Computed values

Calculations on Ga4AsSb3 (Amm2) (+0.5% uniaxial strain along [010]) with PBE yield an average volume per atom of 28.5 A^3/atom. Calculations on orthorhombic TaTiGe$_{2}$Si$_{2}$ (F222, no. 22) with PW91 yield a mean density of states in a window of roughly ±0.2 eV centred on E$_{F}$ of 0.303 states/eV per atom. With PBE+U, we obtain for γ-HMnO$_{2}$ (remark: not the ground state) a maximum local spin moment of 3.877 Bohr magnetons. Calculations on tetragonal Mn$_{3}$Ru$_{3}$In$_{2}$C$_{2}$ (manganese ruthenium indium carbide) (P-4m2, no. 115) with PBEsol yield a net magnetization of 0.59 μB/atom. Calculations on K2Hg3Pb2S8 (C2) with PBEsol yield an effective mass of electrons of 0.52 m_0. Calculations on a freestanding sheet of Ge$_{3}$S$_{4}$Se$_{2}$ (constrained to the Sn$_{3}$S$_{4}$Se$_{2}$ lattice) with HSE06@PBE (remark: doubtful) yield an E$_{vac}$ − E$_{VBM}$ of 6.78 eV. With LDA, we obtain for trigonal Sn$_{3}$Si$_{3}$C$_{4}$Ge$_{2}$ (P3m1, no. 156) (remark: doubtful: it includes the strain energy of another functional's geometry) a formation energy of 0.46 eV per atom. With LDA, we obtain for tetragonal Ni$_{2}$HgSi (nickel mercury silicide) (P4/mmm, no. 123) (external pressure of 12 GPa) a mean density of states in a window of roughly ±0.2 eV centred on E$_{F}$ of 0.334 states/eV per atom and a ⟨v$_{F}$⟩ of 6.451 10⁵ m/s. With r²SCAN, we obtain for orthorhombic Zn$_{2}$Cd$_{4}$SeTe$_{5}$ (Pmm2, no. 25) (+2.4% biaxial strain parallel to (010), zero out-of-plane strain) (remark: doubtful) an E$_{strained}$ − E$_{unstrained}$ of 10.44 meV/atom. With LDA, we obtain for orthorhombic Al$_{2}$SbPO$_{8}$ (P222, no. 16) (remark: doubtful: it includes the strain energy of another functional's geometry) a formation energy of -2.04 eV per atom. Calculations on AlB2-type LuB2 (P6/mmm) (-0.5% biaxial strain in the (0001) plane) with PBEsol yield a mean density of states in a window of roughly ±0.2 eV centred on E$_{F}$ of 0.292 states/eV per atom, a ⟨v$_{F}$⟩ of 6.882 10⁵ m/s, an E$_{strained}$ − E$_{unstrained}$ of 0.901 meV/atom and a mean in-plane normal stress in the tension-positive convention of -2.355 GPa. Calculations on rutile-type SiO$_{2}$ (external pressure of 4 GPa) with PET-OMAD-S (machine-learned potential) yield an average volume per atom of 7.8 A^3/atom. As measured, SiO2 (P42/mnm) at ambient pressure has a volume of 7.75 Å³/atom (diffraction). With PET-OMAD-S (machine-learned potential), we obtain for orthorhombic Sr$_{2}$Zr$_{2}$As$_{3}$Cl$_{3}$ (Amm2, no. 38) a formation energy of -1.37 eV per atom. Calculations on trigonal ScGe$_{2}$SbTe$_{5}$ (P3m1, no. 156) (+1.5% isotropic strain within the (0001) plane) with rev-vdW-DF2 yield a calculated band gap of 0.37 eV. Calculations on In2GaAs3 (P63mc) (+1% biaxial strain in the (0001) plane) with PBEsol+D3(BJ) yield an average volume per atom of 26.0 A^3/atom. With r²SCAN, we obtain for hexagonal SiGe (P-6m2, no. 187) (-1.6% isotropic strain within the (0001) plane) an average volume per atom of 20.7 A^3/atom. With PBEsol, we obtain for In5AlN6 (P3m1) a formation energy of -0.18 eV per atom. With PBE+D3, we obtain for tetragonal Ca$_{4}$NSbBr$_{2}$ (I-4m2, no. 119) an average volume per atom of 26.7 A^3/atom. Calculations on WTaGeSi3 (P4mm) (+2.25% shear strain between [100] and [001]) with PBE (remark: doubtful: it includes the strain energy of another functional's geometry) yield an E$_{strained}$ − E$_{unstrained}$ of 4.645 meV/atom. Calculations on SrCaCr2O5 (Pmmm) with PBEsol (remark: not the ground state; doubtful) yield a maximum local spin moment of 1.773 Bohr magnetons. Calculations on trigonal Ga$_{3}$P$_{2}$Sb (P3m1, no. 156) with PBEsol yield an average volume per atom of 22.7 A^3/atom. Calculations on monoclinic Ba$_{2}$Bi$_{2}$O$_{2}$Se$_{3}$ (C2/m, no. 12) ([010] axis strained by +1.5%, remaining dimensions unchanged) with PBEsol yield a calculated band gap of 1.16 eV. Calculations on tetragonal Pb$_{2}$HfSnO$_{6}$ (lead hafnium tin oxide) (P4/mmm, no. 123) (external pressure of 5 GPa) with r²SCAN yield a lattice parameter a of 4.074 angstrom, a cell length c of 8.089 angstrom, a crystallographic density D$_{x}$ of 9.990 g/cm³ and a nearest-neighbor distance averaged over all atoms of 2.192 angstrom. With LDA, we obtain for Ti3NbAl2C2 (P-6m2) a crystallographic density D$_{x}$ of 4.852 g/cm³, a nearest-neighbor distance averaged over all atoms of 2.276 angstrom, a lattice parameter a of 3.022 angstrom and a cell length c of 27.22 angstrom.